Computed values

Compound, Space group, Case, Theory, Remark, Result, lab value
barium indium phosphide Ba3In2P4, "C2/c, No. 15", -, HSE, -, lattice thermal conductivity in its best direction at 300 K by the Boltzmann equation in HSE06 1.37 W/(m K), -
GaSiO3, "P-31m, No. 162", temperature: 300, HSE, -, lattice thermal conductivity in its best direction at 300 K by the Boltzmann equation in HSE06 50.86 W/(m K); mean lattice thermal conductivity with one isotope of each element at 300 K by the Boltzmann equation in HSE06 44.77 W/(m K); share of the heat-carrying phonons' scattering that is by four-phonon collisions at 300 K by the Boltzmann equation in HSE06 2.3 %; free path beyond which half of the heat is carried at 300 K by the Boltzmann equation in HSE06 311.1 nm; lattice thermal conductivity along a at 300 K by the Boltzmann equation in HSE06 50.86 W/(m K); lattice thermal conductivity along b at 300 K by the Boltzmann equation in HSE06 50.86 W/(m K), -
CaPtTeO6, "P312, No. 149", temperature: 300, HSE, -, lattice thermal conductivity in its best direction at 300 K by the Boltzmann equation in HSE06 21.19 W/(m K); mean lattice thermal conductivity with one isotope of each element at 300 K by the Boltzmann equation in HSE06 16.12 W/(m K); share of the heat-carrying phonons' scattering that is by four-phonon collisions at 300 K by the Boltzmann equation in HSE06 4.3 %; free path beyond which half of the heat is carried at 300 K by the Boltzmann equation in HSE06 52.9 nm; lattice thermal conductivity along a at 300 K by the Boltzmann equation in HSE06 21.19 W/(m K); lattice thermal conductivity along b at 300 K by the Boltzmann equation in HSE06 21.19 W/(m K), -
chalcopyrite ZnGeP2, -, temperature: 300, HSE, -, lattice thermal conductivity in its best direction at 300 K by the Boltzmann equation in HSE06 42.09 W/(m K); mean lattice thermal conductivity with one isotope of each element at 300 K by the Boltzmann equation in HSE06 43.98 W/(m K); share of the heat-carrying phonons' scattering that is by four-phonon collisions at 300 K by the Boltzmann equation in HSE06 8.3 %; free path beyond which half of the heat is carried at 300 K by the Boltzmann equation in HSE06 520.0 nm; lattice thermal conductivity along a at 300 K by the Boltzmann equation in HSE06 40.29 W/(m K); lattice thermal conductivity along b at 300 K by the Boltzmann equation in HSE06 40.29 W/(m K), "thermal conductivity = 35 W/(m K) (single crystal, in the basal plane)"
Cr2SiO4, "Fddd, No. 70", temperature: 300, HSE, without scattering by spins, lattice thermal conductivity in its best direction at 300 K by the Boltzmann equation in HSE06 23.13 W/(m K); mean lattice thermal conductivity with one isotope of each element at 300 K by the Boltzmann equation in HSE06 14.82 W/(m K); lattice thermal conductivity along a at 300 K by the Boltzmann equation in HSE06 14.67 W/(m K); lattice thermal conductivity along b at 300 K by the Boltzmann equation in HSE06 6.40 W/(m K); lattice thermal conductivity along c at 300 K by the Boltzmann equation in HSE06 23.13 W/(m K), -
titanium niobium oxide TiNb3O6, "R-3, No. 148", -, HSE, -, lattice thermal conductivity in its best direction at 300 K by the Boltzmann equation in HSE06 13.72 W/(m K), -
zinc-blende ZnS, F-43m, -, HSE, -, lattice thermal conductivity in its best direction at 300 K by the Boltzmann equation in HSE06 35.36 W/(m K), -
stannite Cu2ZnGeS4, -, -, HSE, -, lattice thermal conductivity in its best direction at 300 K by the Boltzmann equation in HSE06 8.34 W/(m K); rise in the lattice thermal conductivity in HSE06 at 300 K with one isotope of each element 1.03 %, -
cubic BaSnO3, Pm-3m, temperature: 300, HSE, -, lattice thermal conductivity in its best direction at 300 K by the Boltzmann equation in HSE06 7.95 W/(m K); mean lattice thermal conductivity with one isotope of each element at 300 K by the Boltzmann equation in HSE06 8.03 W/(m K); share of the heat-carrying phonons' scattering that is by four-phonon collisions at 300 K by the Boltzmann equation in HSE06 14.0 %; free path beyond which half of the heat is carried at 300 K by the Boltzmann equation in HSE06 12.6 nm; lattice thermal conductivity along a at 300 K by the Boltzmann equation in HSE06 7.95 W/(m K); lattice thermal conductivity along b at 300 K by the Boltzmann equation in HSE06 7.95 W/(m K), "thermal conductivity = 13.2 W/(m K) (single crystal, 300 K, 3-omega)"
lithium scandium oxide LiScO2, "I41/amd, No. 141", temperature: 300, HSE, -, lattice thermal conductivity in its best direction at 300 K by the Boltzmann equation in HSE06 6.11 W/(m K); mean lattice thermal conductivity with one isotope of each element at 300 K by the Boltzmann equation in HSE06 6.08 W/(m K); share of the heat-carrying phonons' scattering that is by four-phonon collisions at 300 K by the Boltzmann equation in HSE06 29.1 %; free path beyond which half of the heat is carried at 300 K by the Boltzmann equation in HSE06 27.0 nm; lattice thermal conductivity along a at 300 K by the Boltzmann equation in HSE06 6.11 W/(m K); lattice thermal conductivity along b at 300 K by the Boltzmann equation in HSE06 6.11 W/(m K), -
Ruddlesden-Popper Ba2ZrO4, -, temperature: 300, HSE, -, lattice thermal conductivity in its best direction at 300 K by the Boltzmann equation in HSE06 3.52 W/(m K); mean lattice thermal conductivity with one isotope of each element at 300 K by the Boltzmann equation in HSE06 3.24 W/(m K); share of the heat-carrying phonons' scattering that is by four-phonon collisions at 300 K by the Boltzmann equation in HSE06 21.1 %; free path beyond which half of the heat is carried at 300 K by the Boltzmann equation in HSE06 6.5 nm; lattice thermal conductivity along a at 300 K by the Boltzmann equation in HSE06 3.52 W/(m K); lattice thermal conductivity along b at 300 K by the Boltzmann equation in HSE06 3.52 W/(m K), -
AgCuHgSiS4, "I-4, No. 82", temperature: 300, HSE, -, lattice thermal conductivity in its best direction at 300 K by the Boltzmann equation in HSE06 1.27 W/(m K); mean lattice thermal conductivity with one isotope of each element at 300 K by the Boltzmann equation in HSE06 1.12 W/(m K); share of the heat-carrying phonons' scattering that is by four-phonon collisions at 300 K by the Boltzmann equation in HSE06 26.6 %; free path beyond which half of the heat is carried at 300 K by the Boltzmann equation in HSE06 52.5 nm; lattice thermal conductivity along a at 300 K by the Boltzmann equation in HSE06 1.27 W/(m K); lattice thermal conductivity along b at 300 K by the Boltzmann equation in HSE06 1.27 W/(m K), -